Computed values

Compound  Symmetry  System  Functional  Remark  V/N [Å3/atom]  experiment
Hf3TiC4  Pm-3m  -  r2SCAN  -  12.0  -
rhombohedral MgS2  R-3m  -  HSE06  -  20.5  -
LaCoC2  Amm2  -  PBEsol  -  13.2  -
cubic Lu3SnC  Pm-3m  -  optB88-vdW  -  21.3  -
orthorhombic Rh3AsP  I2_12_12_1  +1.6% equibiaxial strain in (100)  BEEF-vdW  -  15.3  -
tetragonal SrPdP  I4_1md  -  PBEsol  -  21.0  -
triclinic Ag2CdGeS2TeSe  P1  -  PBEsol  -  25.0  -
rhombohedral Ta3Sb2  R-3m  -  r2SCAN+SOC  -  21.1  -
CdZnS2  Cm  -  BEEF-vdW  -  23.3  -
monoclinic CaGe3S4  Pm  +2.4% equibiaxial strain in (010)  BEEF-vdW  -  23.7  -
cubic V3In  Pm-3n  -  HSE12s  doubtful  17.6  -
Sc2ZrIn  Pmm2  -  r2SCAN+SOC  -  23.1  -
orthorhombic NiSn2  Pnnm  -  HSE06  doubtful: it relaxed to a cell whose proportions differ from the given one's by over 8%  20.4  -
monoclinic B5P2AsBi2  C2  at p = 10 GPa  PBEsol  -  13.9  -
rhombohedral BeHg3TeS3  R3m  -  r2SCAN  -  24.8  -
monoclinic CuCo3Pt2  P2/m  -  PET-OMat-S (machine-learned potential)  -  12.9  -
tetragonal Ti3MoCuNi  I4/mmm  +2% equibiaxial strain in (110)  HSE12s  -  14.8  -
tetragonal AuIn  P4/nmm  -  optB88-vdW  -  23.9  -
α-lithium boronitride  -  -  HSE06  -  9.2  volume = 9.45 Å³/atom (diffraction)
rhombohedral LaAl3 (lanthanum trialuminide)  R-3m  -  CHGNet 0.3.0 (machine-learned potential)  -  22.2  -
orthorhombic W2NbCN2  Imm2  -  HSE06  -  11.0  -
monoclinic Al2Si2TeS  P2/m  -  LDA  -  23.5  -
monoclinic Mg2PdPtH8  C2/m  -  r2SCAN  -  9.3  -
rhombohedral GdScO2  R-3m  -  SCAN+rVV10  -  17.1  -
orthorhombic PbS2 (lead disulfide)  Pnnm  -  LDA  -  26.2  -
tetragonal Ti2RuZn  P4/mmm  -1% uniaxial strain parallel to [001]  r2SCAN  -  14.8  -
cubic Na3TeF  Pm-3m  -2.4% equibiaxial strain in (001)  MACE-MPA-0 (machine-learned potential)  -  20.7  -
orthorhombic Ti5Te  Cmmm  at p = 12 GPa  PBEsol  -  15.6  -
Co3NiSi2  P-4m2  -  PBEsol  -  11.8  -
Cu3Au-type MnNi3  -  +1% uniaxial strain parallel to [001]  PBEsol  -  10.8  unstrained MnNi3 (Pm-3m): volume = 11.60 Å³/atom (diffraction)
orthorhombic SrCuZn2Ga  Imm2  -  PBEsol  -  18.9  -
Sr2CdBr6  P-31m  at 1.5 GPa  vdW-DF-cx  -  31.6  -